* inverse Heusler Mn2CoAl (space group F-43m, No. 216), (110) surface, 6.0 Å thick film: SCAN calculated band gap 0.0 eV
* Al2NP (space group R3m, No. 160), (11-20) surface, 6.9 Å thick film: HSE06+D3(BJ) calculated band gap 2.2 eV
* wurtzite AlN (space group P63mc): HSE03 calculated band gap 5.2 eV [measured: band gap = 6.2 eV (wurtzite, 298 K)]
* TiTaSi2 (space group P-6m2, No. 187), (11-20) surface, 4.4 Å thick film: MS2 calculated band gap 0.0 eV
* Cd2PCl (space group P3m1, No. 156), (11-20) surface, 4.3 Å thick film: HSE03 calculated band gap 2.5 eV
* Mo3MnAl2 (space group P4mm): LDA calculated band gap 0.0 eV
* O'3-NaNiO2 (space group C2/m), (100) surface, 7.5 Å film: r²SCAN (remark: doubtful: the cell's symmetry or starting geometry may have kept it from a lower structure) calculated band gap 0.0 eV
* BiSbSe2Te (space group R3m, No. 160), atomically thin sheet, 1 monolayer: RPBE+D3 calculated band gap 0.9 eV [measured: bulk BiSbSe2Te (tetradymite solid solution, R-3m): band gap = 0.3 eV (77 K, scanning tunneling spectroscopy)]
* iron orthoniobate (space group Cmmm, No. 65), (010) surface, 6.7 Å thick film: PBEsol (remark: not the ground state) calculated band gap 0.0 eV [measured: bulk FeNbO4 (phase not stated): optical gap = 2.05 eV (indirect, photoelectrolysis quantum efficiency)]
* Cs3Sn2PbI9 (space group P-3m1): HSEsol calculated band gap 1.0 eV
* VSi3C4 (space group P3m1, No. 156): PBE calculated band gap 0.0 eV
* WMoN2 (space group Imm2, No. 44), (100) surface, 4.3 Å thick film: optB88-vdW calculated band gap 0.0 eV